Simulation summary

| formula | space group | system | functional | remark | result | expt. |
|---|---|---|---|---|---|---|
| Au4Cu2Zn3(010) surface | C2/m, monoclinic | 5.7 Å film | PET-MAD-S 1.6 (machine-learned potential) | - | surface energy σ 1.2 J m⁻² | - |
| TaV2Co5 | I4/mmm | (100) surface, 5.4 Å film | MACE-MPA-0 (machine-learned potential) | - | surface energy σ 2.6 J m⁻² | - |
| SrSnZnSb2 | Cmc21, orthorhombic | - | DFT-LDA | - | DOS within ~0.4 eV of E_F 0.177 states/eV per atom | - |
| Sr3HfV2O9 | P-3m1 | neutral H interstitial, 30-atom cell | r2SCAN meta-GGA | doubtful | DOS within ~0.4 eV of E_F 0.190 states/eV per atom; spin polarization near E_F 97.57 %; M_tot per cell 3 Bohr magnetons | - |
| TaRuCoZn | F-43m, cubic | Fe-on-Ru substitution (FeRu), 1 in 8 | DFT-LDA | doubtful: it includes the strain energy of another functional's geometry | energy of substitution 0.2 eV | - |
| Ti2Ir3Sn2 | R3m, rhombohedral | - | r2SCAN meta-GGA | - | unit-cell parameter a 4.409 angstrom; lattice parameter c 21.64 angstrom; theoretical density 12.44 g/cm3; mean nearest-neighbour (NN) spacing 2.662 angstrom; minimum atomic pair distance r_min 2.632 angstrom | - |
| CaHgI2(11-20) surface | R-3m, rhombohedral | 15.4 Å film | DFT (PBEsol) | doubtful: this method may have relaxed the cell to another structure than the given one | CBM depth below vacuum 2.6 eV | - |
| B11 TiAu | P4/nmm | Bi substituting for Au, 1 in 16 | r²SCAN+SOC | doubtful: the average over energy may be far from the value at the Fermi level itself, and can even change the other way | DOS within ~0.4 eV of E_F 0.532 states/eV per atom | - |
| LaPdNi4 | Cmmm | - | r²SCAN+rVV10 | - | DOS within ~0.4 eV of E_F 0.877 states/eV per atom; spin polarization near E_F -56.53 %; maximum local spin moment 0.552 Bohr magnetons | - |
| orthorhombic zinc germanium nitride | Pna21, orthorhombic | Si-on-N substitution (SiN) (site 1 of 2), 1 in 16 | mBEEF | - | M_tot per cell 1 Bohr magnetons; maximum local spin moment 0.216 Bohr magnetons | - |
| wurtzite cadmium sulfide | - | Lu-on-Cd substitution (LuCd), 1 in 18 | r2SCAN meta-GGA | - | theoretical largest gap near E_F 1.721 eV; theoretical HOMO-LUMO energy gap ΔE_HL 0.000 eV | undoped CdS (wurtzite, P63mc): band gap = 2.5 eV |
| MgV2HfO6 | R3, rhombohedral | Zr-on-Hf substitution (Zr_Hf), 1 in 4 | PBE0-1/3 | - | theoretical HOMO-LUMO energy gap ΔE_HL 4.361 eV; M_tot per cell 16 Bohr magnetons; maximum local spin moment 1.678 Bohr magnetons | - |
| β-cristobalite silica | I-42d, tetragonal | Zn-on-Si substitution (ZnSi), 1 in 8 | DFT (PBEsol) | - | M_tot per cell 2 Bohr magnetons; maximum local spin moment 0.310 Bohr magnetons | - |
| CsRbMn2Br6 | P-6m2, hexagonal | - | HISS | not the ground state | magnetic moment 1.0 μ_B/atom | - |
| PtNi2Cu3 | Cm | (010) surface, 3.9 Å film | r2SCAN meta-GGA | doubtful | magnetic moment 0.3 μ_B/atom | - |
| SrN6(010) surface | Fddd, orthorhombic | 8.6 Å film | HSE06 hybrid DFT | - | IP 6.3 eV | - |
| Zr4WZn3 | P4/mmm, tetragonal | Ag-on-Zn substitution (AgZn) (next to 1 W, 5 Zn and 8 Zr), 1 in 12 | r2SCAN meta-GGA | - | DOS within ~0.4 eV of E_F 0.705 states/eV per atom | - |
| Na3WO4Cl | P4/nmm, tetragonal | P-on-O substitution (PO), 1 in 16 | CAM-B3LYP | doubtful | theoretical largest gap near E_F 4.576 eV | - |
| Pt8SeS7 | P1, triclinic | - | HSE06 hybrid DFT | - | cell volume per atom 17 Å³ per atom | - |
| tantalum diselenide | C2/m, monoclinic | - | DFT-LDA | - | cell volume per atom 20 Å³ per atom | TaSe2 (P63/mmc): volume = 21.67 Å³/atom (diffraction) |
| Sr6RhSb2 | P-62m, hexagonal | - | HSE03 | - | theoretical band gap 0.0 eV | - |
| NaLi2TeF | P4/mmm, tetragonal | - | PET-MAD-S 1.6 (machine-learned potential) | - | incompressibility 40 GPa | - |
| chromium thiophosphate | C2/m, monoclinic | atomically thin sheet, 1 layer | HSE06 hybrid DFT | - | theoretical band gap 2.2 eV | bulk CrPS4 (C2/m): optical gap = 1.4 eV (optical absorption edge) |
| TiNbO4 | Pmma, orthorhombic | neutral O vacancy defect (VO) (next to 3 Ti), 24-atom cell | r2SCAN meta-GGA | - | DOS within ~0.4 eV of E_F 0.323 states/eV per atom; spin polarization near E_F 69.91 %; M_tot per cell 3.972 Bohr magnetons; maximum local spin moment 0.439 Bohr magnetons | - |